Computed values

CaSrZr2O6 (space group P4/mmm, tetragonal) | PBE | computed E_g (direct) 3.404 eV
PbBiFeTiO6 (space group Imm2, orthorhombic), under biaxial strain of +3% in the (001) plane, other dimensions fixed | r2SCAN (remark: doubtful) | harmonic average of the effective mass of holes over crystal directions 0.633 m0
Mn7FeNi8 (space group Fmmm, orthorhombic) | LDA | net spin moment 2.10 μB/atom
AgTaO3 (space group Pm-3m), -2% biaxial strain in the (001) plane | PBEsol | minimum optical phonon frequency ω_min at the Γ point (imaginary modes negative) -152.3 cm⁻¹
ordered Hf0.25Zr0.75O2 (space group P-4m2, tetragonal) | PBEsol (remark: doubtful: it includes the strain energy of another functional's geometry) | ΔE_f -3.56 eV atom⁻¹
trisodium bismuthide (Na3Bi) (space group Fm-3m, cubic), pressurized to 2 GPa | PBEsol | volume per atom 25.3 Å³ per atom
NaAuTe (space group P63/mmc, hexagonal) | B3LYP | computed E_g (direct) 0.584 eV
AlB3N4 (space group Pmm2, orthorhombic), pressurized to 4 GPa | PBE0@PBE | computed E_g (direct) 4.563 eV
magnesium tin nitride (MgSnN2) (space group P3m1, trigonal) | mBJ | effective mass of electrons 0.17 m0
AuCuPd (space group P2/m) | EAM (force field) (remark: doubtful: it relaxed to a cell whose proportions differ from the given one's by over 8%) | volume per atom 14.7 Å³ per atom
Co3Pd (space group Imm2, orthorhombic), non-spin-polarized | PBEsol | volume per atom 11.3 Å³ per atom
InAl2B3N6 (space group P-6m2, hexagonal) | rVV10 | density of states within about 0.4 eV of the Fermi energy 0.056 states/eV per atom
trimagnesium diphosphide (Mg3P2) (space group Pn-3m, cubic), at the lattice parameters of Mg3As2 | HSE06@PBE | computed bandgap 1.69 eV [observed: unstrained Mg3P2 (Ia-3): band gap = 1.6 eV (approximate value)]
perovskite potassium trifluoromagnesate, (001) in-plane biaxial strain of +1% | PBEsol | static k value 7.3 [observed: unstrained KMgF3 (Pm-3m): static permittivity = 5.39 (single crystal, infrared reflectivity at room temperature)]
TaVN2 (space group Amm2, orthorhombic), (001) in-plane biaxial strain of +1.6% | PET-OMat-S (machine-learned potential) | energy difference ΔE with respect to the unstrained lattice 11.33 meV/atom | mean in-plane stress (negative in compression) 11.23 GPa
Sn3Ge4Si3 (space group Cm) | MACE-MPA-0 (machine-learned potential) | minimum optical phonon frequency ω_min at the Γ point (imaginary modes negative) 48.27 cm⁻¹
Sn3Ge2Pb (space group Imm2) | PET-OMat-S (machine-learned potential) | B_0 37 GPa
WC-type niobium(III) nitride | PBE | volume per atom 10.9 Å³ per atom [observed: volume = 10.44 Å³/atom (diffraction)]
Ge2Ga2Se5 (space group P-3m1, trigonal) | MS2 | density of states within about 0.2 eV of the Fermi energy 0.161 states/eV per atom
ordered Ta0.5Nb0.5Te2 (space group P-6m2, hexagonal), under biaxial strain of +2% in the (0001) plane, other dimensions fixed | LDA | density of states within about 0.2 eV of the Fermi energy 1.005 states/eV per atom
NaLaSn2O6 (space group Amm2, orthorhombic) | SevenNet-0 (machine-learned potential) | minimum optical phonon frequency ω_min at the Γ point (imaginary modes negative) -82.57 cm⁻¹
wurtzite gallium monophosphide | PBEsol | volume per atom 20.1 Å³ per atom [observed: GaP (F-43m): volume = 20.24 Å³/atom (diffraction)]
ordered Bi2S1.5Te1.5 (space group C2/m, monoclinic) | PBE+D3(BJ) | volume per atom 30.3 Å³ per atom
SrMgHfTiO6 (space group F-43m) | PBE | volume per atom 12.7 Å³ per atom